KNaLiSb in R3m / r2SCAN / cell volume per atom: 33 A^3/atom
Ir2RhCu in Pmm2 / PBEsol / cell volume per atom: 13 A^3/atom
AuInSn in P4_2/mmc / LDA / cell volume per atom: 23 A^3/atom
Ba3Cd2Sb4 in C2/m / HSE12 / cell volume per atom: 35 A^3/atom; vs observed: volume = 34.31 Å³/atom (120 K, diffraction)
CrAg5 in Cmmm / MS0 / cell volume per atom: 17 A^3/atom
Ta2Si in P-3m1, -2% biaxial strain in the (10-10) plane / r2SCAN / cell volume per atom: 17 A^3/atom
Al3Ni2 in Immm / r2SCAN / cell volume per atom: 13 A^3/atom
Pb4SnS4Se in R-3m, +2% biaxial strain in the (0001) plane / PET-MAD-S 1.6 (machine-learned potential) / cell volume per atom: 27 A^3/atom
CaAgRhH6 in F-43m / PET-OMat-S (machine-learned potential) / cell volume per atom: 10 A^3/atom
PbCd4SeTe4 in R3m / PBEsol / cell volume per atom: 35 A^3/atom
β-CdAg2I4 in I-42m / vdW-DF3-opt2 / cell volume per atom: 36 A^3/atom
LaYTl2Te3S in Pm / WC / cell volume per atom: 33 A^3/atom
BaB2PbO6 in R-3 / HSE06 / cell volume per atom: 14 A^3/atom
Pt2Ag3 in Immm / SevenNet-l3i5 (machine-learned potential) / cell volume per atom: 17 A^3/atom
BeCd4Se5 in I-4 / PBEsol / cell volume per atom: 25 A^3/atom
Sc2ZrPt3 in Immm / PBEsol / cell volume per atom: 18 A^3/atom
Cu2CrS4 in P-42m / rVV10 / cell volume per atom: 20 A^3/atom
ordered NbW0.5Mo0.5 in C2/m / LDA / cell volume per atom: 16 A^3/atom
fergusonite yttrium orthoniobate in C2/c / PBEsol / cell volume per atom: 12 A^3/atom; vs observed: volume = 12.22 Å³/atom (diffraction)
Rb2LaBiTe4 in P2/m / r2SCAN / cell volume per atom: 40 A^3/atom
Pd2Al in C2/m / PET-OMAD-S (machine-learned potential) / cell volume per atom: 14 A^3/atom
ScZnGaSi in Pmmm / mBEEF / cell volume per atom: 16 A^3/atom
gahnite (zinc aluminate), -0.75% uniaxial strain along [110] / PET-OMAD-S (machine-learned potential) / cell volume per atom: 9 A^3/atom; vs observed: unstrained ZnAl2O4 (Fd-3m): volume = 9.44 Å³/atom (diffraction)
Ag2ZnIn in Fmmm / r2SCAN / cell volume per atom: 18 A^3/atom